At the HSE06 with spin-orbit coupling level, LiSbS2 (C2/c) shows a calculated band gap E_g of 0.64 eV. According to HSE06, RaLaAgCl6 (P-6) has a calculated band gap E_g of 5.26 eV. According to HSE06, zinc indium telluride (I-42m) has a calculated band gap E_g of 1.45 eV. Measurements on ZnIn2Te4 (I-4) find a band gap of 1.4 eV (roughly, a direct gap, at an unstated temperature, by optical absorption). At the HSE06 level, Pb2ScSbO6 (Fm-3m) shows a calculated band gap E_g of 3.89 eV. At the HSE06 level, Zn2GeS4 (I-4) shows a calculated band gap E_g of 3.11 eV. At the r2SCAN+rVV10 level, AgAl2AsTe2 (I-4m2) shows a calculated band gap E_g of 1.22 eV. At the HSE06 level, Ba2AgAuP2 (P-6m2) shows a calculated band gap E_g of 0.12 eV. At the HSE06 level, copper(I) azide (I41/amd) shows a calculated band gap E_g of 2.35 eV. In experiments on CuN3 (I41/a), the band gap is 4.17 eV. According to HSE06, HfSiO4 (I41/amd) has a calculated band gap E_g of 7.27 eV. In experiments on HfSiO4 (amorphous), the band gap is 6.0 eV. According to HSE06, shandite Co3InSnS2 has a calculated band gap E_g of 0.70 eV. According to r2SCAN, LiTi2O3(OH)3 (Cm) has a calculated band gap E_g of 3.83 eV. At the PBE level, CaMgFeH6 (F-43m) shows a calculated band gap E_g of 1.61 eV. At the HSE06 level, W3MoSe4S4 (P-6m2) shows a calculated band gap E_g of 1.21 eV. According to HSE06, ordered InTe0.5Se0.5 (P63mc) has a calculated band gap E_g of 1.21 eV. At the HSE06 level, ordered Hf0.5Ti0.5S2 (P-3m1) shows a calculated band gap E_g of 1.21 eV. At the r2SCAN+rVV10 level, Cs2S2 (Pbam) shows a calculated band gap E_g of 2.10 eV.